{"formula": "Ru6GeAs", "sg": "R-3m", "xc": "PBE", "mean density of states in a window of roughly ±0.2 eV centred on E_F [states/eV per atom]": 1.166}
{"formula": "GeC", "sg": "No. 194", "xc": "HSE06@PBE", "theoretical E_g [eV]": 1.4}
{"formula": "calcite (CaCO3)", "xc": "PBE", "hole effective mass (harmonic mean over directions) [mₑ]": 2.626}
{"formula": "ordered Zr0.5Hf0.5Si", "sg": "No. 59", "xc": "PBE", "D_calc [g/cc]": 7.486, "average distance from each atom to its closest neighbor [angstrom]": 2.718, "lattice constant a [angstrom]": 3.909, "b [angstrom]": 7.541, "c-axis lattice parameter [angstrom]": 4.905, "Hf-site bond length averaged over the 6 nearest neighbours [angstrom]": 2.772}
{"formula": "SiO2", "sg": "Fd-3m", "observed": "SiO2 (P42/mnm): optical gap 8.75 eV (single crystal, 290 K, optical absorption threshold)", "xc": "PBE0@PBE", "theoretical smallest direct gap [eV]": 7.960}
{"formula": "GaScY2N4", "sg": "No. 166", "case": "-4.5% uniaxial strain along [1-100], other dimensions held", "xc": "r²SCAN", "hole effective mass (harmonic mean over directions) [mₑ]": 0.647, "strain-induced change in total energy [meV atom⁻¹]": 29.34, "uniaxial normal stress (compression negative) [GPa]": -17.16}
{"formula": "ordered NaBr0.75Cl0.25", "sg": "No. 221", "case": "at 1.5 GPa", "xc": "PBEsol", "remark": "without LO-TO splitting", "ω_max(Γ) [cm⁻¹]": 188}
{"formula": "ordered Mg0.5Zn0.5O", "sg": "No. 59", "case": "+1% biaxial strain in the (010) plane", "xc": "rigid-ion Morse (force field)", "atomic volume [Å³/atom]": 9}